Task: estimate the PBE result for CSi3 (space group P-4m2).
Answer: unit-cell parameter a 3.440 Å, c-axis length 5.029 Å, theoretical density 2.687 g/cm3, avg. NN distance rNN 2.068 Å, smallest first-neighbour distance of silicon 1.997 Å and first-shell Si bond distance (max.) 2.282 Å

Q: What does PBE give for Ni3SnPbS2 (space group R-3m) (under biaxial strain of +2% in the (0001) plane)?
A: The unit-cell parameter a is 5.638 Å, the c-axis length is 13.71 Å, the theoretical density is 7.473 g/cm3, the avg. NN distance rNN is 2.368 Å, the smallest first-neighbour distance of lead is 2.805 Å and the first-shell Pb bond distance (max.) is 2.805 Å.

Task: estimate the LDA result for aluminum nitride.
Answer: unit-cell parameter a 3.094 Å, c-axis length 4.954 Å, theoretical density 3.314 g/cm3, avg. NN distance rNN 1.880 Å, smallest first-neighbour distance of aluminum 1.880 Å and first-shell Al bond distance (max.) 1.892 Å
In experiments on AlN (P63mc), a = 3.112, c = 4.982 Å (300 K) and the density is 3.3 g/cm³ (wurtzite, 298 K).

Task: estimate the PBE result for KLiH2O2 (space group Pm).
Answer: unit-cell parameter a 4.247 Å, lattice parameter b 3.609 Å, c-axis length 5.536 Å, theoretical density 1.650 g/cm3, avg. NN distance rNN 1.409 Å and β (conventional cell) 108.3 °

Task: estimate the PBE+U result for Na2PdMnF7 (space group Imma).
Answer: unit-cell parameter a 7.708 Å, lattice parameter b 10.77 Å and c-axis length 7.511 Å

Q: What does PBEsol give for GeSi3 (space group P2/m) (+2.4% biaxial strain in the (001) plane)?
A: The unit-cell parameter a is 6.543 Å, the lattice parameter b is 3.971 Å, the c-axis length is 6.616 Å, the theoretical density is 3.031 g/cm3, the avg. NN distance rNN is 2.375 Å and the smallest first-neighbour distance of germanium is 2.418 Å.

Q: What does PBEsol give for ordered Mg0.25Zn0.75O (space group Cm) (ε_[001] = -1%, uniaxial)?
A: The unit-cell parameter a is 11.80 Å, the lattice parameter b is 3.270 Å, the c-axis length is 5.553 Å, the theoretical density is 4.994 g/cm3, the avg. NN distance rNN is 1.967 Å and the smallest first-neighbour distance of magnesium is 1.958 Å.

Q: What does PBEsol give for KLi3GeO4 (space group P-1) (under biaxial strain of -1% in the (001) plane)?
A: The unit-cell parameter a is 5.426 Å, the lattice parameter b is 5.923 Å, the c-axis length is 6.755 Å, the theoretical density is 3.289 g/cm3, the avg. NN distance rNN is 1.920 Å and the smallest first-neighbour distance of germanium is 1.766 Å.

Task: estimate the r2SCAN result for Pt6TiSi2 (space group P-6).
Answer: unit-cell parameter a 6.678 Å, c-axis length 3.495 Å, theoretical density 15.68 g/cm3, avg. NN distance rNN 2.489 Å, smallest first-neighbour distance of titanium 2.491 Å and first-shell Ti bond distance (max.) 2.719 Å

Q: What does PBEsol give for aktashite (Cu6Hg3As4S12) (ε_[0001] = +1.5%, uniaxial)?
A: The unit-cell parameter a is 13.57 Å, the c-axis length is 9.387 Å, the theoretical density is 5.545 g/cm3, the avg. NN distance rNN is 2.303 Å, the smallest first-neighbour distance of mercury is 2.528 Å and the first-shell Hg bond distance (max.) is 2.561 Å.
Experiment gives unstrained Cu6Hg3As4S12 (aktashite, R3) a = 13.73, c = 9.329 Å and a density of 5.5 g/cm³.

Task: estimate the PBEsol result for Mg3ZnO4 (space group Pm-3m) (at 10 GPa).
Answer: unit-cell parameter a 4.154 Å, theoretical density 4.688 g/cm3, avg. NN distance rNN 2.077 Å, smallest first-neighbour distance of oxygen 2.077 Å, first-shell O bond distance (max.) 2.077 Å and relative change in volume ΔV/V0 -5.189 %

Q: What does r2SCAN give for 1T-palladium ditelluride (under an applied pressure of 1.5 GPa)?
A: The unit-cell parameter a is 4.048 Å, the c-axis length is 5.152 Å, the theoretical density is 8.213 g/cm3, the avg. NN distance rNN is 2.711 Å, the smallest first-neighbour distance of tellurium is 2.711 Å and the first-shell Te bond distance (max.) is 2.711 Å.
In the lab, PdTe2 (Cd(OH)2 (C6) type, P-3m1) at ambient pressure shows a = 4.028 Å and a density of 8.33 g/cm³ (single crystal, pycnometry).

Task: estimate the PBE+D3(BJ) result for SnSSe (space group C2/m) (+1% uniaxial strain along [010]).
Answer: unit-cell parameter a 13.42 Å, lattice parameter b 3.789 Å, c-axis length 6.467 Å, theoretical density 5.260 g/cm3, avg. NN distance rNN 2.631 Å and smallest first-neighbour distance of selenium 2.700 Å

Task: estimate the PBEsol result for ordered Ge1.5Si1.5N4 (space group C2) (ε_[001] = -3%, uniaxial).
Answer: unit-cell parameter a 9.279 Å, lattice parameter b 6.703 Å, c-axis length 6.380 Å, theoretical density 4.758 g/cm3, avg. NN distance rNN 1.757 Å and smallest first-neighbour distance of germanium 1.828 Å

Task: estimate the PBE result for CaSc2NbO6 (space group R32).
Answer: unit-cell parameter a 5.647 Å, c-axis length 13.82 Å, theoretical density 4.161 g/cm3 and avg. NN distance rNN 2.000 Å

Q: What does r2SCAN give for ordered Sc0.75Al0.25N (space group Pmmm) (under biaxial strain of -0.75% in the (100) plane)?
A: The unit-cell parameter a is 3.117 Å, the lattice parameter b is 4.418 Å, the c-axis length is 6.166 Å, the theoretical density is 4.261 g/cm3, the avg. NN distance rNN is 2.160 Å and the smallest first-neighbour distance of nitrogen is 2.121 Å.

Q: What does PBEsol give for PbSi4C5 (space group I-4m2)?
A: The unit-cell parameter a is 3.191 Å, the c-axis length is 22.84 Å, the theoretical density is 5.421 g/cm3 and the avg. NN distance rNN is 1.932 Å.

Task: estimate the PBEsol result for HfZr3CN3 (space group Amm2) (-3.6% uniaxial strain along [001]).
Answer: unit-cell parameter a 3.249 Å, lattice parameter b 6.506 Å, c-axis length 8.807 Å, theoretical density 9.030 g/cm3, avg. NN distance rNN 2.195 Å and smallest first-neighbour distance of nitrogen 2.178 Å

Q: What does PBEsol give for Fe2InSb (space group P-6m2)?
A: The unit-cell parameter a is 5.239 Å, the c-axis length is 8.766 Å, the theoretical density is 8.325 g/cm3 and the avg. NN distance rNN is 2.617 Å.

Q: What does PBEsol give for RbAu3Se2 (space group P-3m1)?
A: The unit-cell parameter a is 6.012 Å, the c-axis length is 5.372 Å, the theoretical density is 8.238 g/cm3, the avg. NN distance rNN is 2.648 Å, the smallest first-neighbour distance of selenium is 2.458 Å and the first-shell Se bond distance (max.) is 2.458 Å.
In the lab, it shows a = 6.112 Å (single crystal, single-crystal diffraction).

Q: What does PBEsol give for cadmium gallate spinel?
A: The unit-cell parameter a is 8.637 Å, the theoretical density is 6.513 g/cm3, the avg. NN distance rNN is 2.034 Å, the smallest first-neighbour distance of gallium is 2.016 Å and the first-shell Ga bond distance (max.) is 2.016 Å.
As measured, it has a = 8.57 Å (spinel) and a density of 6.62 g/cm³ (spinel, X-ray density).

Task: estimate the r2SCAN+D3(BJ) result for ordered Zr0.5Ti0.5Se2 (space group P2/m) (under biaxial strain of +2.4% in the (100) plane).
Answer: unit-cell parameter a 6.005 Å, lattice parameter b 3.759 Å, c-axis length 6.513 Å, theoretical density 5.139 g/cm3, avg. NN distance rNN 2.608 Å and smallest first-neighbour distance of zirconium 2.687 Å

Q: What does PBEsol give for MgZnO2 (space group R3m)?
A: The unit-cell parameter a is 3.231 Å, the c-axis length is 31.52 Å, the theoretical density is 4.253 g/cm3, the avg. NN distance rNN is 1.972 Å, the smallest first-neighbour distance of zinc is 1.972 Å and the first-shell Zn bond distance (max.) is 1.982 Å.

Task: estimate the PBEsol result for ordered Sn0.4Si0.6 (space group Imm2) (under biaxial strain of -1% in the (100) plane).
Answer: unit-cell parameter a 4.146 Å, lattice parameter b 20.57 Å, c-axis length 5.841 Å, theoretical density 4.289 g/cm3, avg. NN distance rNN 2.443 Å and smallest first-neighbour distance of silicon 2.331 Å

Q: What does PBEsol give for WTiO4 (space group P-42_1m) (under biaxial strain of +3% in the (001) plane)?
A: The unit-cell parameter a is 4.905 Å, the c-axis length is 5.572 Å, the theoretical density is 7.324 g/cm3, the avg. NN distance rNN is 1.980 Å, the smallest first-neighbour distance of oxygen is 1.974 Å and the first-shell O bond distance (max.) is 2.101 Å.

Task: estimate the PBE result for ErVB4 (space group Pbam).
Answer: unit-cell parameter a 5.981 Å, lattice parameter b 11.58 Å and c-axis length 3.419 Å
Measurements on it find a = 5.971, b = 11.56, c = 3.44 Å (polycrystal, powder X-ray diffraction, on the paper's own axes).

Task: estimate the PBE result for Mg2CdZn3O6 (space group P3m1) (+1% biaxial strain in the (11-20) plane).
Answer: unit-cell parameter a 3.111 Å, c-axis length 15.42 Å, theoretical density 5.874 g/cm3, avg. NN distance rNN 2.171 Å, smallest first-neighbour distance of cadmium 2.357 Å and first-shell Cd bond distance (max.) 2.371 Å

Q: What does PBE give for ScIn2GaO6 (space group R3) (under biaxial strain of -1.5% in the (0001) plane)?
A: The unit-cell parameter a is 5.310 Å, the c-axis length is 14.57 Å, the theoretical density is 6.163 g/cm3, the avg. NN distance rNN is 2.033 Å, the smallest first-neighbour distance of oxygen is 1.970 Å and the first-shell O bond distance (max.) is 2.292 Å.

Task: estimate the LDA result for hexagonal Sb2Te (space group P-3m1).
Answer: unit-cell parameter a 4.290 Å, c-axis length 17.08 Å, theoretical density 6.791 g/cm3 and avg. NN distance rNN 2.978 Å
When it is measured, a = 4.272, c = 17.633 Å.

Task: estimate the r2SCAN result for NaAgO (space group I4/mmm) (initialized in the I4/mmm phase).
Answer: unit-cell parameter a 9.415 Å, c-axis length 4.594 Å, theoretical density 4.790 g/cm3, avg. NN distance rNN 2.148 Å and shortest distance between silver and a neighbouring atom 2.064 Å
As measured, it has a = 9.52, c = 4.617 Å (diffraction).

Q: What does PBE give for cobalt(II,III) oxide (space group Fd-3m)?
A: The unit-cell parameter a is 8.094 Å, the theoretical density is 6.032 g/cm3 and the avg. NN distance rNN is 1.927 Å.
As measured, Co3O4 (Fd-3m) has a = 8.09 Å (H1_1 (spinel type), diffraction) and a density of 6.07 g/cm³ (spinel).

Q: What does PBEsol give for Pb2ZnN2 (space group I4/mmm)?
A: The unit-cell parameter a is 3.886 Å, the c-axis length is 11.88 Å, the theoretical density is 9.396 g/cm3 and the avg. NN distance rNN is 2.014 Å.